[MACE-MPA-0 (machine-learned potential)] intermetallic CoRh₃Ag₂Cu₂ (P1, no. 1): compression modulus = 146 GPa
[PET-OMAD-S (machine-learned potential)] ZnSiN2 (R3m): compression modulus = 181 GPa
[DFT (LDA)] Ni2AsI (P-6m2): compression modulus = 107 GPa
[PET-MAD-S 1.6 (machine-learned potential)] MgGeN₂ (P3m1, no. 156): compression modulus = 137 GPa
[PET-MAD-S 1.6 (machine-learned potential)] Na₃LiGa₄S₈ (sodium lithium gallium sulfide) (P4̄, no. 81): compression modulus = 38 GPa
[SevenNet-0 (machine-learned potential)] Ca₆Ge₂SO (Fm3̄m, no. 225): compression modulus = 45 GPa
[DFT-PBEsol] GaBP2 (P-4m2): compression modulus = 117 GPa
[DFT-PBE] CsRbO₆Cl₂ (R3m, no. 160): compression modulus = 9 GPa
[DFT-PBEsol] CdMg3S2Se2 (Cmm2): compression modulus = 54 GPa
[DFT-PBE] TiNbAlC (titanium niobium aluminum carbide) (P6₃mc, no. 186): compression modulus = 159 GPa [expt.: TiNbAlC (alloy, P63/mmc): bulk modulus = 183 GPa (synchrotron XRD in diamond anvil cell)]
[DFT-PBEsol] In₃Ga₂P₂As₃ (R3m, no. 160): compression modulus = 64 GPa
[MACE-MPA-0+D3(BJ) (machine-learned potential)] Ti₂SiGeN₄O₂ (P1, no. 1): compression modulus = 53 GPa
[MACE-MPA-0 (machine-learned potential)] Pt₆Si₃Ge (C2/m, no. 12): compression modulus = 195 GPa
[MACE-MPA-0 (machine-learned potential)] Li₁₆Nb₂P₈O (R3̄, no. 148): compression modulus = 50 GPa
[GFN1-xTB (tight binding)] GaAlP₂ (gallium aluminum phosphide) (R3m, no. 160): compression modulus = 68 GPa
[Stillinger-Weber (force field)] Zn₃HgCd₄Te₈ (zinc mercury cadmium telluride) (C2, no. 5): compression modulus = 46 GPa